DFT results

alpha-quartz GeO2(0001) (P3_121, #152), 9.6 Å film / HSE06 / computed smallest direct gap: 5.159 eV; vs observed: bulk GeO2 (hexagonal, quartz type, P3121): band gap 6.6 eV
Al5P3As2(11-20) (R3m, #160), 3.9 Å film / HSE06 / computed smallest direct gap: 2.945 eV
BaHfS3 (P3m1), (11-20) surface, 6.7 Å film / PBE0@PBE / computed smallest direct gap: 3.717 eV
InSb(1 1 0), 4.7 Å film / BLYP / computed smallest direct gap: 1.283 eV; vs observed: bulk InSb (cubic, F-43m): band gap 0.18 eV (300 K)
GaAl2P3 (P3m1), (11-20) surface, 7.7 Å film / PBE / computed smallest direct gap: 1.527 eV
LiGaSe2 (R3m), (11-20) surface, 16.2 Å film / HSE06 / computed smallest direct gap: 1.595 eV; vs observed: bulk LiGaSe2 (Pna21): band gap 3.57 eV
CuGaSeTe (Cc), (010) surface, 12.3 Å film / PBEsol / computed smallest direct gap: 0.901 eV; vs observed: CuGaSeTe (I-42d): band gap 1.4 eV (film, optical transmittance and reflectance)
CsRbCl2(1 1 0) (P4/mmm, #123), 13.5 Å film / HSE06@PBE / computed smallest direct gap: 5.835 eV
GaAlO3, (100) film, about 12 Å thick (on the ordered crystal's own axes) / HSE06@PBE / computed smallest direct gap: 4.985 eV
rock-salt NaCl (Fm-3m), (110) surface, 11.9 Å film / HSE06@PBE / computed smallest direct gap: 5.661 eV; vs observed: bulk NaCl (cubic, Fm-3m): band gap 8.8 eV
RuSe2(0 0 1) (Pa-3, #205), 8.9 Å film / r2SCAN / computed smallest direct gap: 0.780 eV
CdPbSSe(11-20) (R3m, #160), 8.1 Å film / PBE / computed smallest direct gap: 1.792 eV
ZrTiO4(1 0 0) (I-4m2, #119), 7.8 Å film / HSE06 / computed smallest direct gap: 4.846 eV; vs observed: bulk ZrTiO4 (alloy, Pbcn): band gap 3.65 eV (diffuse reflectance at room temperature)
CaSrO4 (I422) / PBE / computed smallest direct gap: 3.137 eV
diamond cubic Si (Fd-3m), (001) surface, 5.4 Å film, hydrogen-capped / HSE06@PBE / computed smallest direct gap: 2.745 eV; vs observed: bulk Si (Fd-3m): smallest direct gap 3.4 eV (298 K, at Γ)
B1 BaTe(1 1 0), 7.5 Å film / HSE06 / computed smallest direct gap: 1.572 eV
Cd2SeTe(11-20) (P3m1, #156), 11.0 Å film / PBEsol / computed smallest direct gap: 1.307 eV
SiO2(1 0 0) (P2_1, #4), 4.4 Å film / HSE06@PBE / computed smallest direct gap: 7.409 eV; vs observed: bulk SiO2 (P42/mnm): optical gap 8.75 eV (single crystal, 290 K, optical absorption threshold)
BiSbTe3 (C2/m, #12) / HSE03 / computed smallest direct gap: 0.188 eV
tetradymite-type Bi2Se2Te, freestanding sheet, 1 layer / HSE06@PBE / computed smallest direct gap: 1.913 eV; vs observed: bulk Bi2Se2Te (alloy, R-3m): band gap 0.25 eV (ARPES at 10-80 K)
HfSnO4, (010) film, about 7 Å thick ({100} on the underlying tetragonal axes) / PW91 / computed smallest direct gap: 2.356 eV
BiSbSe3 (R3m), sheet, 1 layer / r²SCAN+rVV10 / computed smallest direct gap: 1.274 eV
AlPO4(0 0 1) (P2_1, #4), 9.0 Å film / HSE06 / computed smallest direct gap: 5.519 eV
HfTiO4 (P2/c) / PBE / computed smallest direct gap: 2.965 eV